MACE-MPA-0 (machine-learned potential) predicts that V$_{2}$Ru (P$\bar{3}$m1) has an elastic modulus C$_{44}$ of 104.0 GPa, a Poisson's ratio (Voigt–Reuss–Hill average) of 0.330, a longitudinal sound velocity v$_{l}$ (polycrystalline) of 6.700 km/s, a S-wave velocity of the polycrystalline material of 3.375 km/s and a θ$_{D}$ from elastic constants of 472.7 K.

DFT-HSE06 predicts that RbNaCuP (P2$_{1}$/m) has a calculated largest eigenvalue gap in the neighborhood of the Fermi level of 1.560 eV and a calculated electronic gap between occupied and empty levels of 1.560 eV.

DFT-r2SCAN gives NiCu$_{7}$Zn$_{4}$ (P$\bar{1}$) an a of 4.474 Å, a cell length b of 5.120 Å and a c-axis lattice parameter of 6.776 Å.

DFT-PBEsol gives a $\mathrm{Pb_{Zr}}$ center in ZrTi$_{2}$N$_{3}$ (P$\bar{3}$m1) (sublattice concentration 1/8) a ΔE$_{sub}$ of 7.80 eV.

PET-OMat-S (machine-learned potential) gives ordered Ta$_{1.5}$Nb$_{0.5}$CN (P$\bar{6}$m2) a formation energy of -0.74 eV/atom.

DFT-PBEsol predicts that Mn$_{2}$Ni$_{5}$Si (Pbam) has an electronic density of states near the Fermi level (within about 0.4 eV) of 0.618 states/eV per atom, a spin polarization near E$_{F}$ of -15.26 % and a maximum spin magnetic moment on a single atom of 3.283 μB.

r2SCAN+rVV10 predicts that cubic perovskite BaZrO$_{3}$ has a calculated largest eigenvalue gap in the neighborhood of the Fermi level of 3.733 eV and a calculated electronic gap between occupied and empty levels of 3.733 eV. Experiment gives BaZrO3 (Pm-3m) a band gap of 5.1 eV (powder, UV-vis diffuse reflectance).

DFT-PBEsol gives a $\mathrm{Pd_{Co}}$ center (next to 4 Co and 8 Ni) in WCo$_{3}$Ni$_{4}$ (I4/mmm) (sublattice concentration 1/12) an electronic density of states near the Fermi level (within about 0.4 eV) of 1.137 states/eV per atom, a spin polarization near E$_{F}$ of -31.87 %, a net spin magnetisation per cell of 15.72 μB and a maximum spin magnetic moment on a single atom of 1.723 μB.

DFT-PBEsol predicts that the (10$\bar{1}$0) facet of AuCuSn$_{2}$ (P$\bar{3}$m1) (slab thickness = 11.0 Å) has an electronic density of states near the Fermi level (within about 0.2 eV) of 0.463 states/eV per atom.

PET-OMat-S (machine-learned potential) gives a $\mathrm{Mo_{V}}$ center (site 2 of 2) in V$_{2}$Ir$_{3}$Pt$_{3}$ (P$\bar{6}$m2) (sublattice concentration 1/6) a ΔE$_{sub}$ of 0.72 eV.

DFT-PBEsol predicts that Y$_{2}$CoZn (Fm$\bar{3}$m) has an electronic density of states near the Fermi level (within about 0.4 eV) of 0.729 states/eV per atom.

PET-OMat-S+D3(BJ) (machine-learned potential) predicts that a $\mathrm{Ca_{La}}$ center in fergusonite LaNbO$_{4}$ (sublattice concentration 1/4) has a ΔE$_{sub}$ of 3.71 eV.

DFT-r2SCAN predicts that Ag3Sc2AlO6 (C2/m) has an energy at which optical absorption first reaches 10 per micrometre of 3.230 eV, an optical reflectance for 589 nm light of 18.25 %, a n at 589 nm of 2.492, an optical extinction coefficient at a wavelength of 589 nm of 0.000, a n at 193 nm of 1.401 and an optical extinction coefficient at a wavelength of 193 nm of 0.993.

DFT-r2SCAN predicts that a neutral $\mathrm{Zn_{Y}}$ center in Y$_{2}$Co$_{3}$ZnGe$_{4}$ (P$\bar{4}$m2) (30-atom cell, chemical potentials of the pure elements) has a ΔE$_{f}$ of 4.03 eV.

PET-OMat-S+D3(BJ) (machine-learned potential) gives the (110) facet of In$_{2}$PBi (I$\bar{4}$2d) (slab thickness = 6.7 Å) a surface energy per unit area of 0.57 J m-2.

HSEsol predicts that N substituting for O (5-fold site) in NaLiCO3 (P-62m) (1 in 18) has a calculated largest eigenvalue gap in the neighborhood of the Fermi level of 3.418 eV, a calculated electronic gap between occupied and empty levels of 3.418 eV, a net spin magnetisation per cell of 1 μB and a maximum spin magnetic moment on a single atom of 0.586 μB.